Within PBEsol, Al3 Cu1 Gd1 in I4mm, No. 107 is found to have a magnetization M of 1.40 μB/atom.
As1 O4 V1 in Cmcm, No. 63 was studied in LDA, where its V/N equals 11.0 Å³ per atom.
Within SevenNet-l3i5 (machine-learned potential), a neutral Te vacancy (Vac_{Te}) (site 3 of 3) in ordered VSe0.5Te1.5 in P3m1, No. 156 (supercell size: 24 atoms, reference: pure elements) (remark: doubtful: it includes the strain energy of another functional's geometry) is found to have a ΔEf of 1.54 eV.
Within HSE06@PBE, a 2D sheet of 2H epsilon-GaSe (number of layers: 3) is found to have a conduction band minimum below the vacuum level of 3.70 eV. Measurements on GaSe (phase not stated) find an electron affinity of 3.35 eV.
A substitutional P impurity at the Si site (PSi) in B20 RuSi (1 out of 16) was studied in PBEsol, where its unit-cell parameter a equals 4.690 Å, its ⟨dNN⟩ (dopant site, 13-fold coordination) equals 2.707 Å and its lattice volume change on a per-atom basis equals 0.141 %.
akimotoite (MgSiO3) was studied in LDA, where its unit-cell parameter a equals 4.701 Å, its lattice constant c equals 13.42 Å, its crystallographic density Dx equals 3.893 g/cc, its mean nearest-neighbour (NN) spacing equals 1.800 Å and its shortest interatomic distance equals 1.756 Å. In experiments on MgSiO3 (R-3), a = 4.722, c = 13.56 Å (ilmenite, hexagonal setting, powder X-ray diffraction) and the density is 3.8 g/cm³ (ilmenite, 298 K).
Ta2WCN2 in Amm2 was studied in PBEsol, where its N(E) within ~0.2 eV of EF equals 0.144 states/eV per atom.
C2 Nb1 Sc1 in R-3m, No. 166 was studied in PBEsol, where its DOS at the Fermi level equals 0.161 states/eV per atom and its mean magnitude of the group velocity on the Fermi surface equals 5.484 10⁵ m/s.
A neutral Ni vacancy in MgNiO2 in R-3m (28-atom cell) was studied in revPBE+U, where its net spin magnetization integrated over the cell equals 10 μB and its max. atomic spin moment ms equals 1.726 μB.
Within EAM (force field), Mg4CoNi in C222 (remark: doubtful: it relaxed to a cell whose proportions differ from the given one's by over 8%) is found to have an incompressibility of 62 GPa.
The (010) face of Co1 Cu1 Si2 in Pmc21, No. 26 (16.9 Å slab) was studied in AM05, where its N(E) within ~0.2 eV of EF equals 0.428 states/eV per atom.
Within PBE+D3(BJ), a 2D sheet of Pd1 S2 Se4 Ta2 in C2/m, No. 12 (1-layer) is found to have a mean nearest-neighbour (NN) spacing of 2.465 Å, a thickness between the outermost atoms of 4.039 Å, a unit-cell parameter a of 3.314 Å and a lattice parameter b of 18.59 Å.